Calculations on RbMg4Sb3 (R-3m) with DFT-PBEsol (remark: doubtful) yield an average electronic part of the relative permittivity of 9.117, a directionally averaged lattice thermal conductivity κL at 300 K of 2.189 W/(m·K), an in-plane (⊥ c) lattice thermal conductivity at 300 K of 2.442 W/(m·K), a c-axis lattice thermal conductivity at 300 K of 1.682 W/(m·K), an average lattice thermal conductivity of the isotopically pure crystal at 300 K of 2.207 W/(m·K) and a mean long-wavelength refractive index of 3.019.
With hybrid DFT (HSE06), we obtain for Zr2RuSi2 (Immm) (-0.5% uniaxial strain along [001]) a calculated VBM–CBM gap of 0.00 eV.
With HSE06+D3(BJ), we obtain for Zr3SeS5 (R3) a calculated VBM–CBM gap of 1.23 eV.
With DFT (r2SCAN), we obtain for Hf2TaNbN4 (P3m1) a cell parameter a of 3.048 Å, a cell parameter along the c axis of 11.02 Å, a mass per unit volume of 12.86 g/cm³ and an average nearest-neighbour interatomic distance of 2.213 Å.
With DFT (r2SCAN), we obtain for Sc3BiAs4O16 (P2) a mass per unit volume of 5.503 g/cm³, an average nearest-neighbour interatomic distance of 1.790 Å, a cell parameter a of 4.754 Å, a unit-cell parameter b of 11.35 Å, a cell parameter along the c axis of 5.030 Å and a conventional unit cell angle β of 90.94 deg.
Calculations on YNiP2 (I-4m2) with optB88-vdW (remark: without LO-TO splitting) yield a highest-frequency Γ mode without LO–TO splitting of 373 cm⁻¹.
Calculations on MgZn5S3Se3 (P3m1) with MACE-MPA-0 (machine-learned potential) (remark: without LO-TO splitting) yield a highest-frequency Γ mode without LO–TO splitting of 339 cm⁻¹.
With DFT-PBEsol, we obtain for Li3TaSe4 (P-43m) a C44 of 2.81 GPa, a Poisson's ratio from the Hill-averaged bulk and shear moduli of 0.270, a longitudinal wave speed cL in a polycrystal of 2.198 km/s, a speed of sound (shear waves, polycrystal) of 1.234 km/s and a Debye temperature ΘD from the average sound velocity of 131.7 K.
Experimentally, WP (orthorhombic MnP-type (B31), Pnma) has a resistivity of 40 μΩ cm (single crystal, 295 K, four-probe resistivity). With DFT (r2SCAN), we obtain for tungsten phosphide (I41md) a room-temperature resistivity of 27.2 micro-ohm cm.
Calculations on ZnHg4S4Te (I-4) with DFT (r2SCAN) (remark: without LO-TO splitting) yield a highest-frequency Γ mode without LO–TO splitting of 288 cm⁻¹.
With vdW-DF2, we obtain for Y2Ni6B (Fm-3m) a ΔHf of -0.45 eV per atom.
With HISS+SOC, we obtain for Sr2NiCuSb2 (P-6m2) (+1.2% biaxial strain in the (0001) plane) a volume per atom of 26.1 Å^3/atom.
With LDA+U, we obtain for VMoF6 (R-3) (+2.25% uniaxial strain along [11-20]) a volume per atom of 12.1 Å^3/atom.
Calculations on Hf3ZrTi2Au3Cu3 (Cmm2) (+2.4% uniaxial strain along [001]) with CHGNet 0.3.0 (machine-learned potential) (remark: without LO-TO splitting) yield a highest-frequency Γ mode without LO–TO splitting of 174 cm⁻¹.
Calculations on SnGeSi4 (P3m1) with hybrid DFT (HSE06) yield a calculated VBM–CBM gap of 0.72 eV.
With DFT-PBEsol, we obtain for LiSbAs2 (I-42d) a directionally averaged hole effective mass (harmonic mean) of 0.182 m₀, a modulus of rigidity (Hill average) of 9.92 GPa, an E_VRH of 27.10 GPa, a C11 of 41.61 GPa and a C12 of 25.56 GPa.
Calculations on In2Ga2AsSb3 (Pmm2) (-2% biaxial strain in the (100) plane) with SG4 yield a lowest optical phonon frequency at Γ (imaginary shown as negative) of 31.61 cm⁻¹.
Calculations on RbLi2As (R-3m) with DFT-PBEsol yield a CBM effective mass of 0.16 m₀.
Calculations on Pt2AgGa (P4/mmm) with DFT-PBEsol yield a Debye temperature ΘD from the average sound velocity of 262.1 K.
When unstrained BiNbO4 (P-1) is measured, the band gap is 3.36 eV (powder, diffuse reflectance). Calculations on bismuth niobate (C2/c) (-1% biaxial strain in the (001) plane) with DFT (LDA) yield a calculated smallest valence-to-conduction band gap at the same k-point of 2.645 eV.
With hybrid DFT (HSE06), we obtain for CaInF6 (Fm-3m) an electronic DOS in a window of about ±0.2 eV centered on the Fermi energy of 1.356 states/eV per atom, a modulus of rigidity (Hill average) of 10.19 GPa, an E_VRH of 28.71 GPa, a C11 of 114.4 GPa, a C12 of 21.07 GPa and a C44 of 0.76 GPa.
Calculations on LiZrRhPb (F-43m) with DFT (LDA) yield a bulk modulus of 137 GPa.
With sX-LDA, we obtain for kotulskite (palladium monotelluride) (P63/mmc) (+2.4% biaxial strain in the (10-10) plane) an electronic DOS in a window of about ±0.2 eV centered on the Fermi energy of 0.408 states/eV per atom and a mean Fermi speed of 7.033 10⁵ m/s.
Calculations on Ba2SSe (R3m) with DFT (r2SCAN) (remark: without LO-TO splitting) yield a highest-frequency Γ mode without LO–TO splitting of 205 cm⁻¹.